DFT (PBEsol) run on SrPbZrRuO6 (space group I-4) finished: net magnetization = 0.20 μB/atom
rev-vdW-DF2 run on MnFeSe2 (manganese iron selenide) (space group P-4m2) finished: net magnetization = 0.76 μB/atom
DFT-LDA run on Pd3Ni intermetallic (space group C2/c), (0 0 1) surface plane, 6.6 Å slab finished: net magnetization = 0.47 μB/atom
PBEsol+U run on KRbMn2F6 (potassium rubidium manganese fluoride) (space group Fm-3m) (remark: not the ground state) finished: net magnetization = 1.00 μB/atom
DFT (PBE) run on Li2Fe2PSb (space group P4mm) finished: net magnetization = 0.11 μB/atom
DFT (r2SCAN) run on MnAlGe (manganese aluminum germanide), (100)-oriented slab, film thickness ~8 Å finished: net magnetization = 0.94 μB/atom
DFT (PBEsol) run on Mn2Fe3 intermetallic (space group C2/m), (0 0 1) surface plane, 4.4 Å slab finished: net magnetization = 2.50 μB/atom
DFT (PBE) run on CoCuAl intermetallic (space group F-43m), (1 1 0) surface plane, 9.8 Å slab finished: net magnetization = 0.32 μB/atom
DFT (PBEsol) run on MnFe2Ni3 (space group P2/m), (001) surface, 12.2 Å film finished: net magnetization = 1.62 μB/atom
PW91 run on MnRh intermetallic (space group Pm-3m) finished: net magnetization = 2.04 μB/atom
vdW-DF-cx run on B2 NiMn (space group Pm-3m), (1 1 0) surface plane, 8.3 Å slab finished: net magnetization = 2.15 μB/atom
DFT (PBE) run on FeCoNi (space group P3m1), (11-20) surface, 4.0 Å film finished: net magnetization = 1.77 μB/atom
DFT (PBE) run on tetragonal Sr2NiMoO6, (1 0 0) surface plane, 8.4 Å slab (remark: not the ground state) finished: net magnetization = 0.15 μB/atom
DFT (PBEsol) run on Co, (0001) film, about 10 Å thick, with Cu for the outermost Co finished: net magnetization = 0.99 μB/atom
HSE03 run on monoclinic CrCl3, 2D form, layer count 2 finished: net magnetization = 0.75 μB/atom
DFT (PBEsol) run on L21 Ni2MnIn, (1 1 0) surface plane, 6.4 Å slab finished: net magnetization = 1.10 μB/atom
r2SCAN+rVV10 run on D019 MoCo3, (10-10) surface plane, 4.4 Å slab (remark: doubtful) finished: net magnetization = 0.74 μB/atom
DFT (PBEsol) run on Fe3Co2Ni intermetallic (space group P-3m1), (11-20) surface plane, 8.0 Å slab finished: net magnetization = 2.14 μB/atom
r2SCANh run on MnCdV2O7 (manganese cadmium vanadium oxide) (space group C2) (remark: not the ground state) finished: net magnetization = 0.45 μB/atom
DFT (r2SCAN) run on MnPdSi (manganese palladium silicide) (space group P-62m) finished: net magnetization = 1.14 μB/atom
DFT-LDA run on NaCrSe2 (sodium chromium selenide) (space group R-3m), (11-20) surface plane, 5.7 Å slab finished: net magnetization = 0.75 μB/atom
DFT (PBEsol) run on Mn2RuPtP2 (manganese ruthenium platinum phosphide) (space group Pmn21), (1 0 0) surface plane, 3.6 Å slab finished: net magnetization = 1.27 μB/atom
DFT (PBEsol) run on B2 TiCo (space group Pm-3m) finished: net magnetization = 0.00 μB/atom
DFT (PBE) run on CoFe intermetallic, (010)-oriented slab, ~10 Å thick ({110} of the parent cubic lattice) finished: net magnetization = 2.26 μB/atom
RPBE run on VNbO4 (vanadium niobium oxide) (space group I-4m2) finished: net magnetization = 0.31 μB/atom
DFT (r2SCAN) run on L10 NiFe finished: net magnetization = 1.76 μB/atom; vs experimental value: Fe0.5Ni0.5 (alloy, Fm-3m): saturation moment per atom = 1.65 μB (magnetisation)
optB88-vdW run on FeCo2 intermetallic, (001)-oriented slab, ~8 Å thick ({0001} of the parent hexagonal lattice), outermost Fe replaced by Ru finished: net magnetization = 1.44 μB/atom
rev-vdW-DF2 run on MnPS3 (space group C2/m) (remark: not the ground state) finished: net magnetization = 0.98 μB/atom
DFT (PBE) run on Co2Pd intermetallic (space group I4/mmm), (1 1 0) surface plane, 9.4 Å slab finished: net magnetization = 1.37 μB/atom
AM05 run on W2NbVO8 (space group Cmm2) finished: net magnetization = 0.00 μB/atom
DFT (PBEsol) run on CoPt2Cu intermetallic (space group Pmmm), (1 1 0) surface plane, 8.6 Å slab finished: net magnetization = 0.66 μB/atom
DFT (PBE) run on Fe2Si (iron silicide) (space group Fmmm) finished: net magnetization = 0.77 μB/atom